Computed values

formula  space group  case  theory  remark  atomic volume [Å^3/atom]  expt.
RuNb2WC4  Pmm2, #25  -  DFT-PBEsol  -  10.6  -
SnCdO2  P4mm, #99  -  DFT (LDA)  doubtful: it relaxed to a cell whose proportions differ from the given one's by over 8%  15.8  -
h-boron nitride  -  uniaxial [0001] strain of +1%  r2SCAN+rVV10  -  8.9  unstrained BN (P63/mmc): volume 9.04 Å³/atom (diffraction)
LiF (lithium fluoride)  Fm-3m, #225  uniaxial [001] strain of +0.8%  PET-OMat-S (machine-learned potential)  -  8.4  unstrained LiF (Fm-3m): volume 8.17 Å³/atom (diffraction)
TiO2 (titania)  P42/nmc, #137  -  MACE-MPA-0 (machine-learned potential)  -  10.5  TiO2 (P42/mnm): volume 10.41 Å³/atom (diffraction)
TiSnS4  Imma, #74  pressurized to 3 GPa  DFT-PBEsol  -  19.9  -
In2Al2PAs3  R3m, #160  -  DFT-r2SCAN  -  20.0  -
FeCoNi  I4mm, #107  -  DFT-PBEsol  -  10.7  -
Pb2ZrTiO6 (lead zirconate titanate 50/50)  P4/mmm, #123  -  DFT-PBEsol  -  13.2  -
Ta3Ge4Si2  C222  -  PET-MAD-S 1.6 (machine-learned potential)  -  15.3  -
Ge5Si9  C2, #5  -0.8% biaxial strain parallel to (001)  DFT-PBE  -  21.4  -
D019 Ti3Ga  P63/mmc  -  TPSS  -  15.9  volume 16.54 Å³/atom (diffraction)
B2 FeCo  Pm-3m  -  LAK  -  12.1  volume 11.66 Å³/atom (diffraction)
ScInN2  R-3m, #166  -  DFT-r2SCAN  -  12.1  -
SrFe2ZrO6  P4/mmm  at 16 GPa  rigid-ion Morse (force field)  -  10.4  -
LiMg  P-6m2  +1.5% biaxial strain in the (10-10) plane  DFT-PBE  -  21.5  -
Sn5Si3  P1  -  DFT (LDA)  -  24.9  -
TiWTaC3  P3m1, #156  -  PET-MAD-S 1.6 (machine-learned potential)  -  10.5  -
AuAg8In2Sb  Amm2  -1.6% biaxial strain in the (001) plane  DFT-PBEsol  -  18.1  -
Pb4S2SeTe  Pm, #6  -  r2SCAN+rVV10  -  29.2  -
TaW3C2  P63/mmc, #194  pressurized to 8 GPa  DFT-PBEsol  -  12.4  -
LaZn  Pm-3m, #221  -  DFT (LDA)  -  24.2  volume 26.37 Å³/atom (diffraction)
HfZrS2Se2  P-3m1, #164  -  r2SCAN+rVV10  -  24.0  -
TiAg3Al8  C222, #21  -  MACE-MPA-0 (machine-learned potential)  -  18.1  -